Simulation summary

formula	symmetry	system	theory	result	experimental value
tetragonal ScCoPO	P4/nmm, tetragonal	-	r²SCAN	energy of formation -2.0 eV per atom	-
Bi4GeSe7	P-3m1	interstitial Ni	r2SCAN+rVV10, against HSE06's band edges	defect's donor level, below the conduction-band bottom 0.24 eV; defect's deepest level, from the nearer band edge 0.24 eV	-
trigonal La3SbN2	P-3m1, trigonal	V_N⁰, in the nitrogen-rich limit	r²SCAN	defect formation energy 3.6 eV	-
orthorhombic BaO3	Aea2, orthorhombic	-	HSE06 with spin-orbit coupling where it matters, over all directions	mean electron mass 1.20 electron masses	-
tetragonal LaFeB	P4/nmm, tetragonal	-	r2SCAN+rVV10	density 6.23 g/cm³; energy above competing phases 42 meV/atom; cohesive energy 5.38 eV/atom; states at Fermi level 0.33 per eV per atom	-
orthorhombic HfCoAl2	Cmcm, orthorhombic	-	r²SCAN	resistivity at 300 K of a square wire 8 nm wide in r2SCAN 24.5 μΩ cm	-
(113)-oriented tetragonal Sc5Si4 surface	P4_12_12, tetragonal	-	r²SCAN	surface energy 1.6 J/m²	-
MgMoO4	P-1	-	HSE	volume 11 Å³ per atom	MgMoO4 (C2/m): volume 13.23 Å³/atom (293 K, diffraction)